| compound | space group | system | expt. | functional | remark | result |
|---|---|---|---|---|---|---|
| In3PAs2 | Imm2, no. 44 | - | In3PAs2 (alloy, F-43m): band gap 0.7 eV (0 K, transmission edge and photoluminescence) | DFT-HSE06 | - | theoretical E_g (direct) 0.687 eV |
| BaScAgTe2Se | Cmcm, no. 63 | - | - | PET-MAD-S 1.6 (machine-learned potential) | - | bulk modulus B 44 GPa |
| Ag3VS3Se | R3m, no. 160 | - | - | DFT-PBEsol | doubtful | average ε_∞ 6.455; directionally averaged lattice thermal conductivity κ_L at 300 K 2.916 W/m·K; κ_ph(300 K) perpendicular to the c axis 2.888 W/m·K; lattice thermal conductivity parallel to c (300 K) 2.972 W/m·K; κ_l,avg (300 K, no isotope scattering) 2.922 W/m·K; directionally averaged long-wavelength refractive index 2.541 |
| Sc2IrCu | Fm-3m | +2.4% biaxial strain in the (110) plane | - | revTPSS | - | D(E) averaged from about 0.2 eV below to about 0.2 eV above E_F 0.606 states/eV per atom; mean carrier speed at the Fermi energy 4.751 10⁵ m/s |
| ordered Rb0.5Na0.5InSi | P4mm, no. 99 | - | - | PET-OMat-S (machine-learned potential) | - | elastic modulus C44 7.09 GPa; Poisson's ratio from the Hill-averaged bulk and shear moduli 0.305; polycrystalline longitudinal sound velocity 3.068 km s⁻¹; transverse sound velocity v_t of the polycrystalline aggregate 1.625 km s⁻¹; Debye temperature from elastic wave velocities 174.7 K |
| Hf2SiC | P6_3/mmc, no. 194 | - | - | DFT-PBEsol | - | average volume per atom 15 Å^3/atom |
| InGaAl2N4 | Cm | - | - | DFT-PBEsol | - | E_f -0.8 eV per atom |
| BaMgO2 | Cmcm, no. 63 | - | - | DFT-PBEsol | - | conduction-band effective mass 0.55 m_0 |
| β-SrBr2 | Fm-3m, no. 225 | - | SrBr2 (P4/n): volume 32.08 Å³/atom (diffraction) | HSE06+D3 | - | average volume per atom 33 Å^3/atom |
| TaPd2 | Immm, no. 71 | +2.4% biaxial strain in the (001) plane | - | MS2 | doubtful: the average over energy may be far from the value at the Fermi level itself, and can even change the other way | D(E) averaged from about 0.2 eV below to about 0.2 eV above E_F 0.617 states/eV per atom |
| MnAu5 | P-62m | - | - | DFT-HSE06 | - | D(E) averaged from about 0.2 eV below to about 0.2 eV above E_F 0.263 states/eV per atom; spin polarization P close to the Fermi level -12.07 %; largest local magnetic moment (spin contribution) 4.616 Bohr magnetons |
| Lu2S2O6ClF | Pm | - | - | DFT-r2SCAN | - | direction-averaged hole mass m_h (harmonic mean) 4.495 m_0; highest zone-center phonon frequency of the computed cell 1049 cm-1 |
| Ti2GeN | P6_3/mmc, no. 194 | - | - | MS-PBEl | - | D(E) averaged from about 0.2 eV below to about 0.2 eV above E_F 0.475 states/eV per atom |
| cotunnite-type CaH2 | - | - | - | DFT-PBEsol | - | Debye temperature from elastic wave velocities 605.8 K |
| Sc5FeTe6 | P-31m, no. 162 | - | - | DFT-PBEsol | - | total magnetic moment per atom 0.2 μB/atom |
| CsRb2Mg3H9 | R3m, no. 160 | - | - | DFT-r2SCAN | - | average volume per atom 16 Å^3/atom |